Computed values

DFT-LDA gives NbLiO3 (space group Cc) (at 12 GPa) a volume of 9.5 Å³ per atom. In the lab, NbLiO3 (R3c) at ambient pressure shows a volume of 10.62 Å³/atom (293 K, diffraction).

SevenNet-l3i5+D3(BJ) (machine-learned potential) predicts that GeSSe (space group P3m1) (-1.6% biaxial strain in the (0001) plane) has a volume of 19.9 Å³ per atom.

PET-OMAD-S+D3(BJ) (machine-learned potential) predicts that PtZrSe4 (space group P2/m) (at 6 GPa) has a volume of 18.8 Å³ per atom.

rev-vdW-DF2 predicts that Ge2SSe (space group Pmc21) (+3% biaxial strain in the (001) plane) has a volume of 23.2 Å³ per atom.

GFN1-xTB (tight binding) gives Pb6SeTe5 (space group P-3m1) (-2% uniaxial strain along [11-20]) a volume of 29.3 Å³ per atom.

DFT (PBE) gives GaNiHo (space group Pnma) a volume of 17.8 Å³ per atom. In the lab, it shows a volume of 17.76 Å³/atom (diffraction).

EAM (force field) gives Ni3PtFe4 (space group C2/m) (+2% biaxial strain in the (001) plane) a volume of 11.8 Å³ per atom.

PW91 gives RhIrO4 (space group Cmmm) a volume of 10.8 Å³ per atom.

DFT (PBE) gives CrN (space group P-6m2) (+1.2% biaxial strain in the (11-20) plane) a volume of 8.2 Å³ per atom. As measured, unstrained CrN (Fm-3m) has a volume of 8.92 Å³/atom (diffraction).

optB88-vdW predicts that Sn2Y2O5Se2 (space group I4/mmm) (at 4 GPa) has a volume of 17.2 Å³ per atom.

DFT (PBE) gives Cu3CSe (space group Pmmm) a volume of 14.0 Å³ per atom.

LDA+U gives CaMgZn4As4 (space group P2/m) a volume of 18.5 Å³ per atom.